DFT results

1. tetragonal LaCuAl5 [No. 123]: r²SCAN average DOS within approximately ±0.2 eV of the Fermi level 0.334 states/eV per atom
2. Hg3ZnS4 [I-42m]: r²SCAN+D3(BJ)+SOC cell volume per atom 23.6 Å^3/atom
3. MgS2 [Pa-3], -1% biaxial strain in the (001) plane: r²SCAN softest optical mode frequency at q = 0 (negative if unstable) 126.3 cm⁻¹, isotropic average of the lattice thermal conductivity tensor at 300 K 12.12 W/mK, isotopically pure lattice thermal conductivity κ_pure at 300 K, averaged over x, y and z 12.43 W/mK
4. trigonal GaAl5N6 [No. 157]: r²SCAN reciprocal of the direction-averaged inverse hole effective mass 0.708 m_0, G_Hill 130.1 GPa, E_VRH 323.5 GPa, single-crystal elastic constant C11 401.9 GPa, single-crystal elastic constant C12 137.8 GPa
5. tetragonal GaAl2P3 [No. 119], uniaxial strain ∥ [001]: +2.4%: GFN1-xTB (tight binding) cell volume per atom 21.9 Å^3/atom
6. 4H-silicon carbide [No. 186], ε_biax = +1% in the (10-10) plane: r²SCAN E(ε) − E(0) 3.621 meV atom⁻¹, direction-averaged in-plane stress σip (positive for tension) 5.587 GPa
7. triclinic Ta4HfNb3C4 [No. 1]: PBEsol E_f -0.62 eV per atom
8. SnGeO4 [I-4m2], at 10 GPa: PBEsol (remark: without LO-TO splitting) highest Γ-point phonon frequency 848 cm⁻¹
9. rhombohedral Pb4Ge3Sn [No. 160]: rev-vdW-DF2 softest optical mode frequency at q = 0 (negative if unstable) 15.66 cm⁻¹
10. Ag2ZnSiS4 [I-4], +1.6% uniaxial strain along [110]: HISS softest optical mode frequency at q = 0 (negative if unstable) 40.11 cm⁻¹
11. NaCdIrH6 [F-43m]: SCAN cell volume per atom 9.1 Å^3/atom
12. BaCaIn2AsP [C2/m]: GW (G0W0@r²SCAN) calculated band gap 0.65 eV
13. Ti2TaMo3 [Cmmm]: EAM (force field) (remark: without LO-TO splitting) highest Γ-point phonon frequency 284 cm⁻¹
14. monoclinic sulfuric acid [No. 15], under an applied pressure of 3 GPa: HSE06+D3(BJ) cell volume per atom 9.5 Å^3/atom; vs lab value: H2SO4 (C2/c) at ambient pressure: volume 11.15 Å³/atom (diffraction)
15. orthorhombic Ni2CuAl [No. 47]: PBEsol cell volume per atom 11.2 Å^3/atom
16. Ba2HfS4 [I4/mmm], -2.25% biaxial strain in the (001) plane: PBEsol calculated band gap 0.63 eV
17. NbRh [Pm-3m]: MS2 E_f -0.18 eV per atom
18. orthorhombic Sr3Ga2SnSi [No. 44], +0.75% shear deformation between [001] and [100]: r²SCAN (remark: without LO-TO splitting) highest Γ-point phonon frequency 268 cm⁻¹
19. Sr2MgSe3 [P-3m1]: GLLB-SC reciprocal of the direction-averaged inverse hole effective mass 0.518 m_0
20. orthorhombic Ga5AlP4Bi2 [No. 25]: PBEsol cell volume per atom 23.5 Å^3/atom
21. Y2Ga2Se [C2/m]: MS1 calculated band gap 0.00 eV
22. Ba3Sr3P3ICl2 [Cm], -3.6% biaxial strain in the (001) plane: PBEsol (remark: without LO-TO splitting) highest Γ-point phonon frequency 262 cm⁻¹
23. InAl2 [C2/m]: vdW-DF-cx E_f 0.12 eV per atom
24. orthorhombic BaCaCdSb2 [No. 36]: r²SCAN E_f -1.07 eV per atom